formula	space group	method	enthalpy of formation [eV per atom]	experiment
cubic BaIrO3	Pm-3m	r2SCAN+rVV10	-1.78	-
chalcopyrite CuSe2Tl	-	DFT-PBEsol	-0.20	formation enthalpy = -97.91 kJ/mol (298 K, EMF with Cu4RbCl3I2 solid electrolyte)
chalcopyrite CuInS2	I-42d	PBE0	-0.65	formation enthalpy = -221.7 kJ/mol, or -0.5744 eV/atom
CsCl-type TlI	Pm-3m	B3LYP	-0.77	TlI (Cmcm): formation enthalpy = -29.56 kcal/mol (298 K)